DFT results

rev-vdW-DF2 run on GaAlB2P4 (Pmm2, orthorhombic) finished: density = 3.067 g/cm³, mean distance to the nearest neighbour = 2.155 Å, lattice constant a = 3.400 Å, lattice constant b = 4.784 Å, lattice constant c = 8.062 Å, mean distance from the P site to its 3 nearest neighbours = 2.217 Å
DFT-PBEsol run on ordered SnS1.5Se0.5, sheet finished: mean distance to the nearest neighbour = 2.631 Å, height between the outermost atoms = 3.347 Å, lattice constant a = 3.606 Å, lattice constant b = 6.240 Å, mean distance from the Sn site to its 6 nearest neighbours = 2.644 Å
rVV10 run on ordered Cd0.5Hg0.5S (P-6m2, hexagonal) finished: density = 5.409 g/cm³, mean distance to the nearest neighbour = 2.509 Å, lattice constant a = 4.269 Å, lattice constant c = 14.67 Å, mean distance from the Hg site to its 3 nearest neighbours = 2.520 Å
DFT-PBEsol run on ordered Mg0.25Zn0.75O (Cm, monoclinic), +2.4% biaxial strain in the (100) plane finished: lowest optical phonon at the zone centre (negative if imaginary) = 104.1 cm⁻¹
HSE06@PBE run on zinc-blende CdSe (F-43m) finished: theoretical band gap = 1.26 eV [measured: band gap = 1.7 eV (zincblende, 300 K)]
PET-OMat-S (machine-learned potential) run on wurtzite GaSb (P63mc) (remark: without LO-TO splitting) finished: highest zone-center phonon = 210 cm-1 [measured: GaSb (zinc blende, F-43m): highest zone-centre phonon = 225.6 cm⁻¹ (Raman scattering)]
PBE+D3(BJ) run on ordered As2S1.5Te1.5 (C2/m, monoclinic) finished: density = 5.489 g/cm³, mean distance to the nearest neighbour = 2.616 Å, lattice constant a = 18.65 Å, lattice constant b = 3.833 Å, lattice constant c = 6.623 Å, β of the conventional cell = 95.69 °
DFT (LDA) run on Zr3CN (R3c, rhombohedral), +1.2% biaxial strain in the (0001) plane finished: theoretical band gap = 0.00 eV
PET-MAD-S 1.6 (machine-learned potential) run on CuAl (Pm-3m, cubic), on the lattice of NiAl finished: bulk modulus = 186 GPa
r2SCAN+rVV10 run on SnSi5 (P2_1/m, monoclinic) finished: electron effective mass = 0.26 m_e
DFT (LDA) run on corundum V2O3 (R-3c), -0.75% biaxial strain in the (0001) plane finished: magnetic moment = 0.36 μB/atom
DFT-PBEsol run on AuAg9In2 (P4/mmm, tetragonal) (remark: doubtful) finished: density of states within about 0.4 eV of the Fermi level = 0.254 states/eV per atom